DFT results

DFT-r2SCAN run on YPd3Ga2 in P63/mmc, (10-14) surface finished: work function = 4.0 eV
DFT-r2SCAN run on NdScSi in I4/mmm finished: current spin polarization P (majority minus minority) = 59 %
r2SCAN+rVV10 run on triclinic CuSnF6 in P-1 finished: V/N = 13 A^3/atom; vs observed: volume = 13.44 Å³/atom (diffraction)
DFT-r2SCAN run on orthorhombic LiSc2O3 in Immm finished: weighted surface energy of the Wulff shape = 1.15 J/m², flatness of the equilibrium crystal shape = 1.085, elongation of the Wulff shape = 1.05, Wulff shape sphericity Ψ = 0.88, formation energy of a 5 nm nanoparticle = -3.099 eV/atom
DFT-r2SCAN run on Ba24Bi15SbO64 in R3m finished: net magnetic moment μ = 0.0 μ_B/atom
DFT-r2SCAN run on Zr3Zn in I4/mmm finished: V/N = 21 A^3/atom
DFT-r2SCAN run on orthorhombic Y2Mo3Ge4 in Pnma finished: elongation of the Wulff shape = 1.04, flatness of the equilibrium crystal shape = 1.021, Wulff area fraction of the main facet family = 20 %, weighted surface energy of the Wulff shape = 1.59 J/m², formation energy of a 5 nm nanoparticle = -0.347 eV/atom, Wulff shape sphericity Ψ = 0.95
DFT-r2SCAN run on Hf3SnC2 in P63/mmc finished: B_0 = 170 GPa